Computed values

VI₂ (vanadium diiodide) (P3̄m1) / DFT-LDA / G_Hill 14.11 GPa / VRH-averaged elastic modulus E 35.47 GPa / C11 70.31 GPa / C12 19.96 GPa / C13 11.33 GPa / C33 24.50 GPa
Si3GeO8 (R-3) / DFT (PBEsol) / G_Hill 199.9 GPa / VRH-averaged elastic modulus E 493.3 GPa / C11 540.3 GPa / C12 159.3 GPa / C13 208.2 GPa
GeZrTi₂O₈ (I4̄m2) / DFT (PBE) / calculated band gap 1.7 eV
Nb₂TaK₃O₉ (Cm) / MACE-MPA-0 (machine-learned potential) (remark: without LO-TO splitting) / highest optical phonon frequency at Γ 813 cm^-1
spinel Rh₂MgO₄ / DFT (PBEsol) / directionally averaged hole effective mass (harmonic mean) 2.809 mₑ
AlGa₂TlP₄ (Pm) / DFT-LDA (remark: doubtful: it includes the strain energy of another functional's geometry) / heat of formation -0.3 eV per atom
ZrCrCN (R3m) / r2SCAN meta-GGA (remark: not the ground state) / DOS near EF (about ±0.2 eV) 0.254 states/eV per atom / mean Fermi velocity ⟨vF⟩ 4.081 10⁵ m/s / spin polarisation of the electronic states near the Fermi level 52.93 % / largest on-site spin moment 2.728 Bohr magnetons
MgAl2O4 (R3m), -1.5% biaxial strain in the (0001) plane / LAK / electron band mass 0.40 mₑ
Ga3AlN4 (Pm), at 5 GPa / PBEsol+D3 / electron band mass 0.22 mₑ
WHfO₅ (Pmn2₁) / DFT (PBEsol) / theoretical density 7.430 g/cm³ / average nearest-neighbour interatomic distance 1.893 Å / cell length a 3.834 Å / b 3.903 Å / length of lattice vector c 13.21 Å / mean distance between the Hf site and its first-shell neighbors 1.966 Å
NiIrCo₂As₂ (P6̄2m), biaxially strained by +2% in the (0001) plane / DFT (PBE) / εzz (z normal to the (0001) plane) -3.963 %
WPF (P6̄m2) / rev-vdW-DF2 / DOS near EF (about ±0.2 eV) 0.914 states/eV per atom
LaSc3B4O12 (R32), on the lattice of LaFe3B4O12 / DFT (PBEsol) / average nearest-neighbour interatomic distance 1.510 Å / avg. NN distance at the Sc site (6 neighbors) 2.042 Å
Pb₄S₂SeTe (Pmm2), P = 2 GPa / rev-vdW-DF2 / cell length a 4.207 Å / b 4.459 Å / length of lattice vector c 11.71 Å / theoretical density 8.309 g/cm³ / average nearest-neighbour interatomic distance 2.820 Å / minimum first-shell distance around Te 3.042 Å
MgZn3O4 (Pmm2), -1% biaxial strain in the (001) plane / HSE06@PBE / calculated band gap 3.0 eV [expt.: Mg0.25Zn0.75O (alloy, wurtzite, P63mc): band gap = 3.8 eV (film, 300 K, optical absorption)]
WN (tungsten mononitride) (P6̄m2), lattice parameters set to TaN values / DFT (PBE) / Debye temperature derived from elastic moduli 437.6 K
GeSi₄ (R3m) / DFT (PBEsol) / average volume per atom 21 A^3/atom
Mo₂CeCSi₂ (P4/mmm), biaxially strained by +0.5% in the (110) plane / r2SCAN meta-GGA (remark: doubtful) / DOS near EF (about ±0.2 eV) 0.732 states/eV per atom
Cu2AlSe2 (I4/mmm), on the lattice of Cu2TlSe2 / BLYP / DOS near EF (about ±0.2 eV) 0.655 states/eV per atom
HgBr (mercurous bromide) (I4/mmm) / rev-vdW-DF2 / calculated minimum direct band gap 2.291 eV
MnW₂O₆ (P1) / PBE+U / largest on-site spin moment 4.650 Bohr magnetons
Ba2ZrTiO6 (P4/mmm), -1.6% uniaxial strain along [110] / DFT (PBEsol) / average volume per atom 14 A^3/atom
ZrSSe (P3m1) / PBE+D3(BJ) / heat of formation -1.5 eV per atom
WC-type niobium nitride, P = 2.5 GPa / DFT (PBE) (remark: without LO-TO splitting) / highest optical phonon frequency at Γ 530 cm^-1